Calculated properties

Crystal; Symmetry; Case; Method; Remark; Result; expt.
Mg₂Zn₂STe₃; Pmm2; uniaxial strain ∥ [100]: +3%; r2SCAN+D4; -; V/N 28.3 Å^3/atom; -
Zr₂InMg; P4/mmm; -; BLYP; -; "DOS within ~0.2 eV of EF 0.977 states/eV per atom; average vF 2.973 10⁵ m/s"; -
MgHfIrIn; F-43m; -; PBEsol; -; maximum zone-centre vibrational frequency of the computational cell 302.6 1/cm; -
TiPtSi; F-43m; -; PBEsol; -; V/N 16.6 Å^3/atom; -
ZnIn3AsTe4; P1; on the lattice of ZnIn3AsSe4; HSE06; -; calculated energy band gap 1.68 eV; -
RbKInF₅; Pmmm; -; r2SCAN; -; V/N 20.2 Å^3/atom; -
Na4AgCl5; R-3m; -; PBEsol; without LO-TO splitting; highest Γ-point phonon frequency 246 1/cm; -
Pt₂PdGe; Fmmm; -; r2SCAN; -; V/N 15.1 Å^3/atom; -
α-Li₂O; -; +2.4% (110) biaxial strain; r2SCAN; -; "min. optical phonon freq. at Γ (imag. as negative) 397.4 1/cm; mean clamped-ion dielectric constant 2.744; mean long-wavelength refractive index 1.657"; "unstrained Li2O (Fm-3m): electronic permittivity 2.68 (infrared reflectivity); unstrained Li2O (cubic, Fm-3m): refractive index 1.644 (at 589 nm, 298 K)"
TiAs; P6̄m2; -1% (0001) biaxial strain; PBEsol+DMFT; -; "long-time d-shell moment in the paramagnet (maximum over sites) 0.331 Bohr magnetons; largest instantaneous d-electron local moment 1.629 Bohr magnetons; quasiparticle mass enhancement 1.278"; -
TaZr₂; Cmmm; -; PET-OMat-S (machine-learned potential); -; V/N 21.2 Å^3/atom; -
Zr4InB2Se; P-6m2; -; vdW-DF3-opt1; -; DOS within ~0.2 eV of EF 0.501 states/eV per atom; -
ZrS₃; P2₁/m; uniaxial strain ∥ [100]: +1.5%; r2SCAN+D3(BJ); without LO-TO splitting; highest Γ-point phonon frequency 543 1/cm; unstrained ZrS3 (P21/m): highest zone-centre phonon 525 cm⁻¹ (Raman)
ordered Ba₀.₂₅Sr₀.₇₅Te; Pm3̄m; -; r2SCAN; -; V/N 39.5 Å^3/atom; -
SrLaAu₂P₂; P3̄m1; uniaxial strain ∥ [112̄0]: -3.6%; r2SCAN; -; avg. transverse strain εT 1.184 %; -
KInO₂; P6₃/mmc; +1% (112̄0) biaxial strain; HSE06; -; min. optical phonon freq. at Γ (imag. as negative) 49.13 1/cm; -